Calculated properties

Within r2SCAN meta-GGA, rhombohedral Cu6Sn [#166] is found to have a density of states within about 0.2 eV of the Fermi level of 0.281 states/eV per atom.
tetragonal ScMn2Zn4 [#139] was studied in r2SCAN meta-GGA (remark: not the ground state), where its bulk modulus equals 90 GPa.
cubic LaLi5 [#216] was studied in r²SCAN+SOC, where its volume equals 23.6 Å³/atom.
paramontroseite VO2 [Pnma] was studied in BEEF-vdW, where its theoretical band gap equals 0.00 eV. Experimentally, VO2 (monoclinic, P21/c) has a band gap of 0.7 eV (low-temperature semiconducting phase).
Within PET-OMat-S (machine-learned potential), monoclinic Ca2FeN2 [#12] (remark: not the ground state) is found to have an energy of formation of -0.78 eV/atom.
Within MACE-MPA-0 (machine-learned potential), NaCl-type PuAs is found to have a bulk modulus of 72 GPa. In experiments on it, the bulk modulus is 69 GPa.
Within PBEsol0, trigonal AuAgCl6 [#149] (remark: doubtful) is found to have a theoretical band gap of 1.75 eV.
Within DFT (PBEsol), tetragonal Pd12AuSn3 [#123] (uniaxial [001] strain of +2%, laterally clamped) is found to have a density of states within about 0.4 eV of the Fermi level of 0.753 states/eV per atom, an energy relative to the unstrained cell of 4.154 meV/atom and a uniaxial stress, positive in tension of 4.274 GPa.